Calculated properties

Q: What does SevenNet-0 (machine-learned potential) give for tetragonal Hf2ZrSiO8 in I-4m2, tetragonal?
A: The energy of formation is -3.16 eV/atom.

Q: What does DFT-LDA give for an atomically thin sheet of MgSn2O3 (uniaxial strain ε_xx = +4%, x ∥ shortest lattice vector)?
A: The transverse strain in the plane is 0.045 %.

Q: What does PBEsol+D3(BJ) give for rhombohedral LiAsSe2 in R-3m, rhombohedral?
A: The volume is 19.0 Å³/atom.
Experiment gives LiAsSe2 (Cc) a volume of 21.74 Å³/atom (100 K, diffraction).

Task: estimate the LDA+SOC result for hexagonal TaSSe in P6_3mc, hexagonal.
Answer: density of states within about 0.2 eV of the Fermi level 0.756 states/eV per atom

Q: What does GGA-PBE give for trigonal In3P2As in P3m1, trigonal?
A: The energy of formation is -0.25 eV/atom.

Q: What does GGA-PBEsol give for α-iron?
A: The bulk modulus is 224 GPa.
When it is measured, the bulk modulus is 167 GPa (298 K).

Task: estimate the SevenNet-l3i5+D3(BJ) (machine-learned potential) result for trigonal MgZnO2 in P3m1, trigonal.
Answer: energy of formation -2.08 eV/atom

Task: estimate the PET-OMAD-S (machine-learned potential) result for CsCl-type MgLa (-1% (001) biaxial strain).
Answer: energy relative to the unstrained cell -0.011 meV/atom and mean in-plane stress, positive in tension 0.017 GPa

Q: What does GGA-PBE give for tetragonal lithium niobate in P4/mbm, tetragonal (remark: doubtful: it includes the strain energy of another functional's geometry)?
A: The energy relative to the Pm-3m structure is -60.07 meV/atom.

Task: estimate the DFT-LDA result for CsCl-type cobalt monosilicide in Pm-3m, cubic.
Answer: net moment 0.10 μB/atom

Q: What does DFT-LDA give for trigonal Sn5S3Se7 in P3m1, trigonal (+3% (0001) biaxial strain)?
A: The volume is 24.0 Å³/atom.

Task: estimate the HSE06 hybrid DFT result for YSc4N5 in I4/m.
Answer: theoretical band gap 0.94 eV

Task: estimate the GGA-PBEsol result for trigonal SnPbSSe in P3m1, trigonal.
Answer: lowest optical phonon at the zone centre (negative if imaginary) 39.72 cm⁻¹

Q: What does GGA-PBEsol give for monoclinic Sn5Si6 in C2/c, monoclinic?
A: The energy of formation is 0.27 eV/atom.

Q: What does SCAN give for L12 TiZn3 in Pm-3m?
A: The theoretical band gap is 0.00 eV.

Q: What does rVV10 give for Pb2SSe in P4/nmm (+0.75% shear strain between [100] and [001]) (remark: without LO-TO splitting)?
A: The top optical phonon is 177 cm-1.

Task: estimate the DFT-LDA result for tetragonal vanadium dioxyfluoride in P4/mmm, tetragonal (lattice fixed to that of NbO2F).
Answer: net moment 0.00 μB/atom

Q: What does rev-vdW-DF2 give for trigonal HfZrSe2Te2 in P-3m1, trigonal (-1.5% (0001) biaxial strain)?
A: The volume is 26.8 Å³/atom.

Q: What does LAK give for β-brass (CuZn)?
A: The density of states within about 0.2 eV of the Fermi level is 0.235 states/eV per atom and the mean Fermi velocity is 13.96 10⁵ m/s.

Q: What does DFT-LDA give for orthorhombic Fe2PtNi in Pmmm, orthorhombic (+2.4% strain along the [010] axis, no transverse cell relaxation)?
A: The density of states within about 0.2 eV of the Fermi level is 0.699 states/eV per atom, the mean Fermi velocity is 3.825 10⁵ m/s, the spin polarisation near the Fermi level is -36.90 % and the largest spin moment on one atom is 2.614 μB.

Task: estimate the HSE06@PBE result for Mg2CdZn3O6 in Cm (+1% biaxial strain in the (001) plane).
Answer: theoretical band gap 2.54 eV

Q: What does SCAN give for IrCu2Al in P4/mmm (remark: doubtful: it includes the strain energy of another functional's geometry)?
A: The energy of formation is -0.11 eV/atom.

Task: estimate the GGA-PBE result for Sc2InAlN4 in P2/m (+2.25% uniaxial strain along [001]).
Answer: volume 11.3 Å³/atom

Q: What does GGA-PBEsol give for hexagonal MoRuSi in P-62m, hexagonal?
A: The lowest optical phonon at the zone centre (negative if imaginary) is 95.62 cm⁻¹.

Q: What does GGA-PBEsol give for cubic PtInAl in F-43m, cubic (+1.2% (001) biaxial strain)?
A: The density is 9.504 g/cm³, the mean distance to the nearest neighbour is 2.674 Å, the shortest distance from Pt to its first shell of neighbours is 2.674 Å, the longest distance from Pt to its first shell of neighbours is 2.674 Å and the strain normal to the (001) plane is -1.477 %.

Task: estimate the GGA-PBEsol result for L12 Pt3Ga (remark: doubtful).
Answer: mean Fermi velocity 3.535 10⁵ m/s

Q: What does GGA-PBEsol give for tetragonal AlGaN2 in P4/mmm, tetragonal?
A: The theoretical band gap is 1.05 eV.

Task: estimate the GGA-PBE result for orthorhombic ZrRu2Nb2N5 in Imm2, orthorhombic.
Answer: lattice constant a 3.259 Å, lattice constant b 4.382 Å, lattice constant c 14.88 Å, density 8.583 g/cm³, mean distance to the nearest neighbour 2.162 Å and shortest distance from N to its first shell of neighbours 2.125 Å

Task: estimate the GGA-PBEsol result for rhombohedral ScGaN2 in R-3m, rhombohedral (-1% (0001) biaxial strain) (remark: without LO-TO splitting).
Answer: top optical phonon 652 cm-1

Task: estimate the SevenNet-l3i5 (machine-learned potential) result for trigonal Mg3CdZn2O6 in P3m1, trigonal.
Answer: shear modulus (Hill average) 36.03 GPa, Young's modulus (Hill average) 97.73 GPa, elastic constant C11 166.4 GPa, elastic constant C12 91.36 GPa, elastic constant C13 85.78 GPa and elastic constant C33 161.6 GPa

Q: What does MACE-MPA-0 (machine-learned potential) give for cubic Ti3Zn in Pm-3m, cubic (lattice fixed to that of Ti3Au)?
A: The longitudinal speed of sound in a polycrystal is 5.184 km/s, the transverse speed of sound in a polycrystal is 2.676 km/s and the elastic Debye temperature is 348.1 K.

Task: estimate the r2SCAN meta-GGA result for trigonal Tl2As2SnS6 in P-3, trigonal.
Answer: lattice constant a 6.715 Å, lattice constant c 7.305 Å, density 5.063 g/cm³, mean distance to the nearest neighbour 2.460 Å, shortest distance from S to its first shell of neighbours 2.252 Å and longest distance from S to its first shell of neighbours 2.252 Å
Measurements on Tl2As2SnS6 (P-3) find a = 6.68, c = 7.164 Å and a density of 5.24 g/cm³ (erniggliite, X-ray density).